Computed values

tetragonal Cs2CdF4 (I4/mmm) / r²SCAN / bulk modulus 39 GPa
TaPtS2Te2 (P2/m) / r2SCAN+D3(BJ) / density 7.991 g/cm³ / mean distance to the nearest neighbour 2.533 Å / lattice constant a 6.365 Å / lattice constant b 3.554 Å / lattice constant c 6.657 Å / β of the conventional cell 106.4 °
rhombohedral Mg2CdCo4O7 (R3m) / PBEsol+DMFT / largest lasting moment of a d shell in the paramagnet 2.856 μB / largest instantaneous moment of a d shell 2.881 μB
Hf2NbTe6 (C2/m) / rev-vdW-DF2 / volume 29.5 Å³/atom
CoCuAl4O8 (F-43m) / r²SCAN / lattice constant a 8.082 Å / density 4.510 g/cm³ / mean distance to the nearest neighbour 1.915 Å
hexagonal Hg3S2Se (P63mc) / PET-OMat-S (machine-learned potential) / formation energy -0.14 eV/atom
monoclinic PtCoGa (C2/m) / GGA-PBEsol / formation energy -0.34 eV/atom
rhombohedral Ag2Fe3Ge (R-3m) / PET-OMat-S (machine-learned potential) (remark: not the ground state; without LO-TO splitting) / highest zone-center phonon frequency 326 cm-1
Cs2Li2ZrSe4 (C222) / SevenNet-0+D3(BJ) (machine-learned potential) / volume 30.4 Å³/atom
tetragonal Yb4Sb2O (I4/mmm) / r²SCAN / volume 24.3 Å³/atom
tetragonal LaVO4 (I41/amd), (001) in-plane biaxial strain of +0.75% / HSE / lattice constant a 7.516 Å / lattice constant c 6.493 Å / density 4.596 g/cm³ / mean distance to the nearest neighbour 1.837 Å / shortest distance from La to its first shell of neighbours 2.501 Å / longest distance from La to its first shell of neighbours 2.534 Å; vs lab value: unstrained LaVO4 (I41/amd): a = 7.457, c = 6.548 Å (powder)
monoclinic Fe2MoTe6 (C2/m) / PBEsol+DMFT / computed band gap 0.00 eV
C3BrN (P21/m), at 8 GPa / HSE06+D3 / computed band gap 3.71 eV
Ta3Os (Pm-3n), -0.75% uniaxial strain along [110] / LDA / computed band gap 0.00 eV
MoRh (P4/mmm), -2.4% biaxial strain in the (001) plane / LAK / density of states within about 0.2 eV of the Fermi level 0.506 states/eV per atom / mean Fermi velocity 7.727 10⁵ m/s
monoclinic ordered Ba1.5Sr1.5Sn0.5Ge1.5Pb (C2) / GGA-PBEsol / formation energy -0.63 eV/atom